Computed values

- Cs2AgVS4 [Fddd, #70]: r2SCAN+rVV10 cohesion energy 3.91 eV atom⁻¹
- YPtSb [F-43m]: vdW-DF2 lattice parameter along the a axis 6.816 Å; vs measured: a = 6.538 Å (MgAgAs type)
- ErPdBi [F-43m]: r2SCAN meta-GGA bulk modulus 91 GPa
- BaSO4 [Pnma]: DFT (PBE) ΔH_f -2.23 eV atom⁻¹; vs measured: formation enthalpy -1465 kJ/mol (barite, 298 K)
- Hg3AsS4Br [P6_3mc, #186], at the r²SCAN equilibrium geometry: G0W0@PBE calculated E_gap 2.46 eV; vs measured: optical gap 2.43 eV (taken as an indirect gap, at room temperature, from a Tauc plot of absorption, on a single crystal)
- BaCoF4 [Cmc2_1, #36]: HSE06 hybrid DFT (remark: in its own antiferromagnetic order) net spin moment 0.00 Bohr magnetons per atom
- L12 TaRh3: r2SCAN+D3 ΔH_f -0.66 eV atom⁻¹
- GdRh2Si2 [I4/mmm, #139]: B3LYP atomic volume 16.9 Å3/atom